the hexagonal MgFe6Ge6 (10-11) surface in P6/mmm (d_slab = 11.3 Å) was studied in r2SCAN, where its N(E) within ~0.2 eV of EF equals 0.483 states/eV per atom, its near-EF spin polarization equals -24.04 % and its highest spin magnetic moment among all atomic sites equals 2.790 μB.
Within MACE-MPA-0 (machine-learned potential), orthorhombic Sc4Ni3PtPd4Zn2Cd2 in Fmm2 is found to have a GH of 29.96 GPa, a Hill-averaged Young's modulus of 82.54 GPa, a max. Γ phonon freq. (computed cell) of 236.5 1/cm, a mixing enthalpy with respect to P-4m2 Sc2Pt2Pd2ZnCd and P-4m2 Sc2Ni2Pd2ZnCd of 3.903 meV per atom, an isotropic Poisson ratio (VRH) of 0.378 and a vL (polycrystal) of 4.221 km/s.
A 2D sheet of Sn3TeSeS4 was studied in TPSS, where its calculated energy gap equals 1.08 eV.
Experimentally, Fe3Ge (Pm-3m) has an ordered moment of 2.2 μB (for Fe, by magnetisation measurements). Within LDA, Fe3Ge in Fm-3m is found to have a N(E) within ~0.2 eV of EF of 0.860 states/eV per atom, a mean carrier speed at the Fermi energy of 2.504 10⁵ m/s, a near-EF spin polarization of -22.53 % and a highest spin magnetic moment among all atomic sites of 2.521 μB.
In experiments on ZnTe (zincblende, F-43m), the electron affinity is 3.53 eV. Within PBEsol+U, the orthorhombic zinc telluride (100) surface in Pmmn (d_slab = 8.6 Å) is found to have an EA of 3.66 eV.
orthorhombic AuAg in Imma was studied in PBEsol, where its volume equals 16.8 Å3/atom.
P replacing Si (site 2 of 9) in orthorhombic ordered Ge0.5Si4.5C in Pmm2 (substitution level 1/36) was studied in r2SCAN, where its cell length a equals 3.602 angstrom, its lattice parameter b equals 3.608 angstrom, its lattice constant c equals 15.20 angstrom, its average bond length at the dopant site (4 nearest neighbors) equals 2.286 angstrom and its relative change in volume per atom equals -0.560 %.
the trigonal indium antimony telluride (10-10) surface in P-3m1 (d_slab = 14.9 Å) was studied in HISS (remark: doubtful: this k-mesh is coarse for a metal), where its electron work function equals 4.59 eV.
In experiments on HgSe (F-43m), the ionisation energy is 5.8 eV (photoelectric threshold). the orthorhombic mercuric selenide (100) surface in Pmn21 (d_slab = 9.8 Å) was studied in mTASK, where its E_vac − E_VBM equals 5.23 eV.
A 2D sheet of trigonal disilicon tritelluride in P-31m (2L) was studied in r2SCAN, where its electron work function equals 4.70 eV.
the tetragonal magnesium tin nitride (110) surface in I-42d (d_slab = 5.1 Å) was studied in TPSS, where its E_vac − E_VBM equals 4.77 eV.
Within PBEsol, N substituting for C (site 4 of 8) in Ta4MoSi3C8 in P3m1 (1 in 24) is found to have a N(E) within ~0.4 eV of EF of 0.437 states/eV per atom.
the tetragonal FeZn (110) surface in P4/mmm (d_slab = 10.7 Å) was studied in HSE06, where its calculated energy gap equals 0.00 eV.
Within HISS, a neutral missing Al atom (13-fold site) in trigonal RhZn2Al6 in P31m (calculated in a cell of 27 atoms) is found to have a N(E) within ~0.4 eV of EF of 0.287 states/eV per atom.
Within r2SCAN+rVV10, the tetragonal RhPdZnGa (110) surface in P4mm (d_slab = 6.4 Å) is found to have a surface energy γ of 1.68 J m-2.
Within HSE06, trigonal TaWMo3N5 in P3m1 is found to have a N(E) within ~0.4 eV of EF of 0.395 states/eV per atom.
The (11-20) surface of HfTi3Bi2P2 in P3m1 (5.5 Å film) was studied in r2SCAN, where its surface energy γ equals 1.41 J m-2.
Within r2SCAN+SOC, orthorhombic Pt18Ge11As in Amm2 is found to have a N(E) within ~0.4 eV of EF of 0.385 states/eV per atom.
the rhombohedral MgCu2Se2 (10-11) surface in R-3m (d_slab = 10.0 Å) was studied in MVS, where its EA equals 3.86 eV.
Within AM05, monoclinic CuAgHfP2 in Cm is found to have a calculated energy gap of 0.00 eV.
The (110) surface of Sc4AuSe3 in P2/c (9.8 Å film) was studied in optB88-vdW (remark: doubtful: it includes the strain energy of another functional's geometry), where its surface energy γ equals 1.28 J m-2.
tetragonal TaW5Mo4 in P4/mmm was studied in PET-OMAD-S (machine-learned potential), where its formation enthalpy equals -0.03 eV atom⁻¹.
Within EV93, a (010) film of CaIr2B2 (about 9 Å thick, with Mg for the outermost Ca) is found to have an electron work function of 4.46 eV.
Within HSE06, the monoclinic Li3Ba2TaN4 (001) surface in C2/c (d_slab = 19.2 Å) is found to have a calculated lowest direct band-gap energy E_dir of 2.357 eV.
Within vdW-DF-C09, neutral antisite Te on the Cd sublattice (next to 1 S and 3 Te) in monoclinic Cd2Zn2STe3 in Pm (calculated in a cell of 32 atoms) is found to have a calculated widest band gap in the vicinity of the Fermi level of 0.316 eV and a calculated gap between the highest occupied and lowest unoccupied levels of 0.000 eV.
Within HISS+SOC, the monoclinic SrCuInSe3 (010) surface in P21/m (d_slab = 10.1 Å) is found to have an EA of 3.69 eV.
Within PBEsol, Cl substituting for O (site 1 of 2) in Ba2SrO3 in Fddd (1 in 12) is found to have a substitution energy E_sub of 1.97 eV.
Within PBEsol, Mn replacing Pt (site 1 of 2) in rhombohedral Ba6Pt2PdAu in R3 (substitution level 1/6) is found to have a substitution energy E_sub of 3.42 eV.
Neutral B in an interstitial position in rhombohedral Pt3Au in R-3m (calculated in a cell of 36 atoms) was studied in EV93, where its N(E) within ~0.4 eV of EF equals 1.059 states/eV per atom.
The (10-10) surface of Sc3Rh4Zn in R-3m (3.8 Å film) was studied in HISS (remark: doubtful: it includes the strain energy of another functional's geometry), where its surface energy γ equals 2.06 J m-2.
Neutral antisite Zr on the Te sublattice (next to 4 Zr) in a sheet of zirconium tritelluride (32-site supercell, μ_Te at the Te-rich limit) was studied in PBEsol, where its defect formation energy equals 4.66 eV.
Within r2SCAN, Mg replacing Al in tetragonal Pt3Al in I4/mcm (with 25% magnesium) is found to have a cell length a of 5.517 angstrom, a lattice constant c of 7.785 angstrom, an average bond length at the dopant site (12 nearest neighbors) of 2.771 angstrom and a relative change in volume per atom of 0.401 %.